1. Tl2HgGeTe4 in I-42m: r2SCAN+rVV10 calculated E_gap 0.15 eV
2. PdAs2 in C2/c: r²SCAN calculated E_gap 0.53 eV
3. SnI4 in P-43m: HSE calculated E_gap 1.43 eV; vs observed: SnI4 (Pa-3): optical gap = 2.6 eV (film, UV-vis absorption)
4. LiBeB2N3 in Cmcm: HSE calculated E_gap 4.71 eV
5. Y4Rh9Ge5 in R-3m: r²SCAN calculated E_gap 0.00 eV
6. YbNi2GeP in I4mm: r²SCAN calculated E_gap 0.00 eV
7. LiNbSi2 in I4/mmm: r²SCAN calculated E_gap 0.00 eV
8. perovskite LaLuO3: HSE calculated E_gap 6.36 eV; vs observed: optical gap = 5.6 eV (at an unstated temperature, on a single crystal)
9. 3R-CuInO2: vdW-DF-cx calculated E_gap 0.39 eV
10. Sn4OSe3 in Pmn21: r2SCAN+rVV10 calculated E_gap 0.24 eV
11. KNa2BiF6 in R3: G0W0 with spin-orbit coupling calculated E_gap 7.81 eV
12. Sn2SiO4 in Cmcm: r2SCAN+rVV10 calculated E_gap 1.41 eV
13. Bi2ThB2O8 in R-3m: HSE calculated E_gap 4.44 eV
14. Zn2VN3 in Cmc21: evGW0 calculated E_gap 2.68 eV; vs observed: Zn2VN3 (alloy, P63mc): band gap = 2.15 eV (film, optical transmittance edge)
15. PdSiS3 in Pmma: HSE calculated E_gap 2.38 eV
16. RbSm2CuSe4 in Cmcm: HSE (remark: 4f levels left out) calculated E_gap 1.64 eV
17. KCu4P2 in Cmmm: r²SCAN calculated E_gap 0.00 eV
18. Te2Cl in C2/m: HSE calculated E_gap 1.23 eV
19. GaSe in C2/m: HSE calculated E_gap 1.91 eV; vs observed: GaSe (P-6m2): band gap = 1.94 eV (band-edge photoluminescence peak)
20. Li6NCl3 in Fm-3m: HSE calculated E_gap 3.69 eV
21. Mg6PdGa2 in P-62m: GGA-PBEsol calculated E_gap 0.00 eV
22. LaBiO2Te in I4mm: HSE calculated E_gap 1.43 eV
23. GeNb2Te4 in P21/c: HSE calculated E_gap 0.20 eV
24. CsLiZnSe2 in I-4m2: HSE calculated E_gap 3.07 eV
25. KHgAsO4 in Fdd2: DD-r2SCANH with spin-orbit coupling calculated E_gap 3.39 eV
26. NaSr2SbO in Cmcm: G0W0 with spin-orbit coupling calculated E_gap 2.20 eV
27. LiSr2NCl2 in P-3m1: HSE calculated E_gap 3.21 eV
28. RaAsS3 in C2/m: G0W0 with spin-orbit coupling calculated E_gap 3.18 eV
29. TlHCl2 in I4/mcm: DD-RSH-CAM with spin-orbit coupling calculated E_gap 4.25 eV
30. GaTeCl in Pmn21: HSE calculated E_gap 3.07 eV
31. Cu2GeTe3 in Imm2: r2SCAN+rVV10 calculated E_gap 0.00 eV
32. KInMo2O8 in R-3: HSE calculated E_gap 5.41 eV